{"compound": "titanium copper nitride Ti₃CuN", "space_group": "P6₃/mmc, #194", "method": "DFT (PBEsol)", "volume [Å^3/atom]": 13}
{"compound": "TiCu₃Zn₄ intermetallic", "space_group": "P4/mmm, #123", "method": "hybrid DFT (HSE06)", "volume [Å^3/atom]": 14}
{"compound": "LaZn₄Pd intermetallic", "space_group": "F4̄3m, #216", "method": "DFT (r2SCAN)", "volume [Å^3/atom]": 18}
{"compound": "C54 titanium digermanide", "system": "ε_biax = -0.5% in the (001) plane", "method": "PET-MAD-S 1.6 (machine-learned potential)", "volume [Å^3/atom]": 16, "experiment": "unstrained TiGe2 (Fddd): volume = 15.97 Å³/atom (diffraction)"}
{"compound": "TeSeO4", "space_group": "Ima2", "method": "DFT (PBEsol)", "volume [Å^3/atom]": 15, "experiment": "TeSeO4 (P1): volume = 15.14 Å³/atom (diffraction)"}
{"compound": "LiNbRhGa intermetallic", "space_group": "F4̄3m, #216", "method": "WC", "volume [Å^3/atom]": 14}
{"compound": "cadmium boride Cd₂B", "space_group": "P3̄m1, #164", "method": "DFT (r2SCAN)", "volume [Å^3/atom]": 16}
{"compound": "calcium magnesium selenide Ca₃MgSe₄", "space_group": "Imm2, #44", "method": "DFT (r2SCAN)", "volume [Å^3/atom]": 30}
{"compound": "CaZn3SeTe3", "space_group": "R3m", "system": "+0.8% biaxial strain in the (0001) plane", "method": "DFT (r2SCAN)", "volume [Å^3/atom]": 31}
{"compound": "Rb₃BAs₂", "space_group": "C2/c, #15", "method": "DFT (PBEsol)", "volume [Å^3/atom]": 34, "experiment": "volume = 34.62 Å³/atom (diffraction)"}
{"compound": "spinel CdIn2O4", "space_group": "Fd-3m", "system": "+2.4% biaxial strain in the (111) plane", "method": "hybrid DFT (HSE06)", "volume [Å^3/atom]": 14, "experiment": "unstrained CdIn2O4 (Fd-3m): volume = 13.75 Å³/atom (diffraction)"}
{"compound": "MoSi2-type Au₂Al", "system": "uniaxial strain ε = -0.8% along [110]", "method": "EAM (force field)", "volume [Å^3/atom]": 17}
{"compound": "GaAl₃P₃As", "space_group": "Pmm2, #25", "method": "PET-OMAD-S (machine-learned potential)", "volume [Å^3/atom]": 21}
{"compound": "YPd₂Ag₄ intermetallic", "space_group": "I4/mmm, #139", "method": "PET-OMAD-S (machine-learned potential)", "volume [Å^3/atom]": 18}
{"compound": "gallium aluminum nitride GaAl₂N₃", "space_group": "P3m1, #156", "system": "at a pressure of 3 GPa", "method": "mBEEF", "volume [Å^3/atom]": 11}
{"compound": "VPtGe", "space_group": "P21/m", "system": "+3% biaxial strain in the (100) plane", "method": "DFT (r2SCAN)", "volume [Å^3/atom]": 15}
{"compound": "Zr₃Sn intermetallic", "space_group": "Pmmn, #59", "method": "PET-MAD-S 1.6 (machine-learned potential)", "volume [Å^3/atom]": 22, "experiment": "Zr3Sn (Pm-3n): volume = 22.31 Å³/atom (diffraction)"}
{"compound": "Bi4Sb2Se3", "space_group": "P-3m1", "method": "PBEsol+D3(BJ)", "volume [Å^3/atom]": 28}
{"compound": "Hg₅S₂Se₃", "space_group": "I4̄m2, #119", "method": "PET-OMat-S (machine-learned potential)", "volume [Å^3/atom]": 29}
{"compound": "CsRb3K2As2", "space_group": "P3m1", "system": "-2% uniaxial strain along [0001]", "method": "DFT (PBEsol)", "volume [Å^3/atom]": 40}
{"compound": "CrMn2Ni", "space_group": "Fm-3m", "method": "DFT (r2SCAN)", "volume [Å^3/atom]": 14}
{"compound": "barium copper aluminum sulfide BaCu₂AlS₄", "space_group": "I4̄2m, #121", "method": "r²SCAN+SOC", "volume [Å^3/atom]": 21}
{"compound": "V4NiPd", "space_group": "P2/m", "method": "DFT (PBEsol)", "volume [Å^3/atom]": 13}
{"compound": "Cu2VS4", "space_group": "P-42m", "method": "r²SCAN+D3(BJ)", "volume [Å^3/atom]": 20}